DFT results

Crystal & Symmetry & Case & Method & Remark & Result & expt. \\
\hline
HfPtIn & P-62m & - & MACE-MPA-0 (machine-learned potential) & - & lowest optical-branch frequency at the BZ center (negative for an imaginary mode) 57.02 cm-1 & - \\
Ta$_3$Ru$_2$ & R-3m & - & MACE-MPA-0 (machine-learned potential) & - & formation energy per atom 0.16 eV/atom & - \\
EuZnSbF & P4/nmm & - & SevenNet-0 (machine-learned potential) & - & single-crystal elastic constant C44 13.01 GPa; Poisson's ratio (Hill) 0.362; v$_L$ (polycrystal) 3.216 km/s; aggregate shear-wave velocity V$_S$ 1.494 km/s; θ$_D$^el 180.1 K & - \\
C$_6$H$_{12}$N$_2$O$_8$ & P-1 & at 2 GPa & r2SCAN+D3(BJ)-ATM & - & volume 7.8 A^3/atom & C6H12N2O8 (P-1) at ambient pressure: volume = 8.99 Å³/atom (120 K, diffraction) \\
Hf$_7$NbC$_2$N$_2$ & Pmm2 & - & BEEF-vdW & - & formation energy per atom -0.89 eV/atom & - \\
HfPd2O6 & P-31m & - & r2SCAN & - & VRH shear modulus G 100.8 GPa; VRH Young's modulus 263.4 GPa; single-crystal elastic constant C11 375.4 GPa; single-crystal elastic constant C12 177.6 GPa; single-crystal elastic constant C13 183.2 GPa & - \\
MoFe$_3$ & Pm-3m & - & r2SCAN+SOC & doubtful & N(E) within ~0.2 eV of E$_F$ 0.604 states/eV per atom; largest on-site spin moment 1.653 Bohr magnetons; max. abs. orbital moment on a single atom 0.040 Bohr magnetons & - \\
Sc$_6$Ru$_4$FeCo & P4/mmm & - & PBEsol+SOC & - & computed band-gap energy 0.00 eV & - \\
C$_{10}$H$_6$B$_2$F$_4$N$_4$ & C2/m & - & r2SCAN+D3(BJ) & doubtful & hole eff. mass (directional harmonic avg.) 2.269 m0 & - \\
C$_4$H$_4$O$_2$ & P-1 & at 4 GPa & LDA & - & hole eff. mass (directional harmonic avg.) 2.390 m0 & - \\
Ca2AuO2Cl & R-3m & - & HSE06 & - & volume 19.1 A^3/atom & - \\
HfV$_2$N$_3$ & P2$_1$/m & - & r2SCAN & - & volume 9.8 A^3/atom & - \\